Simulation summary

Formula; Symmetry; experiment; Method; Remark; Lattice parameter b [Å]
C28H26N4S4; P-1; a = 5.27, b = 7.28, c = 18.461 Å (single crystal, 133 K, single-crystal X-ray diffraction, on the paper's own axes); r²SCAN+D3(BJ); doubtful: two programs disagree under rVV10; 7.182